DFT (PBEsol) run on cubic InCuPd2 (space group Fm-3m) finished: electronic DOS in a window of about ±0.2 eV centered on the Fermi energy = 0.405 states/eV per atom, average band velocity magnitude at EF = 8.026 10⁵ m/s
HSE06 hybrid DFT run on monoclinic InNaAs (space group C2/m) finished: conduction-band effective mass = 0.12 mₑ
SevenNet-0 (machine-learned potential) run on tetragonal Fe4LaCaSi4 (space group P4/mmm) finished: enthalpy of formation = -0.6 eV/atom
DFT-LDA run on SiO2 (space group I41/amd) finished: V/N = 8 Å³/atom [lab value: SiO2 (P3221): volume 12.54 Å³/atom (diffraction)]
mTASK run on Mg8Pd2Ag4SnSi (space group C2/m), at 9 GPa finished: electronic DOS in a window of about ±0.4 eV centered on the Fermi energy = 0.226 states/eV per atom
AM05 run on Ag2Se (space group Pn-3m) finished: directionally averaged hole effective mass (harmonic mean) = 0.875 mₑ, elastic stiffness coefficient c11 = 36.63 GPa, elastic stiffness coefficient c12 = 36.78 GPa, elastic stiffness coefficient c44 = -1.84 GPa [lab value: Ag2Se (P212121): hole mass 0.54 m_e]
r2SCAN meta-GGA run on trigonal MoNb4Si3C8 (space group P3m1), (0001) plane strained biaxially by +1.6% (remark: doubtful: the average over energy may be far from the value at the Fermi level itself, and can even change the other way) finished: electronic DOS in a window of about ±0.4 eV centered on the Fermi energy = 0.440 states/eV per atom
r2SCAN+rVV10 run on NbCr3Al2C2 (space group P3m1), -3% biaxial strain in the (0001) plane, other dimensions held (remark: doubtful: the average over energy may be far from the value at the Fermi level itself, and can even change the other way) finished: electronic DOS in a window of about ±0.2 eV centered on the Fermi energy = 0.594 states/eV per atom
DFT (PBEsol) run on rhombohedral LaLiSe2 (space group R-3m) finished: θD^el = 229.4 K
r2SCAN meta-GGA run on rhombohedral Zn3Cd2STe4 (space group R3m) finished: enthalpy of formation = -0.6 eV/atom
r2SCAN meta-GGA run on monoclinic UCs2O2Cl4 (space group C2/m), (010) plane strained biaxially by +1.5% finished: a-axis length = 12.19 Å, lattice parameter b = 7.627 Å, length of lattice vector c = 5.967 Å, crystal density = 4.135 g/cc, avg. NN distance rNN = 2.530 Å, shortest bond length from Cs to its first coordination sphere = 3.352 Å [lab value: UCs2O2Cl4 (C2/m): a = 11.829, b = 7.648, c = 5.781 Å (single crystal, 100 K, single-crystal X-ray diffraction, on the paper's own axes)]
r2SCAN meta-GGA run on monoclinic TaYN2O (space group P2_1/c) finished: conduction-band effective mass = 0.58 mₑ
HSE06 hybrid DFT run on MgCd3Se2Te2 (space group P3m1) finished: calculated minimum direct band gap = 1.349 eV
DFT (PBEsol) run on tetragonal NiAu6V (space group P4/mmm) finished: enthalpy of formation = 0.1 eV/atom
MACE-MPA-0 (machine-learned potential) run on tetragonal TaFeCa2O6 (space group P4/mmm) (remark: without LO-TO splitting) finished: highest Γ-point phonon frequency = 723 cm^-1
MACE-MPA-0 (machine-learned potential) run on Ta5NbMo6 (space group Immm), -4.5% biaxial strain in the (100) plane, other dimensions held finished: total energy per atom referenced to zero strain = 146.0 meV atom⁻¹, mean in-plane normal stress in the tension-positive convention = -34.73 GPa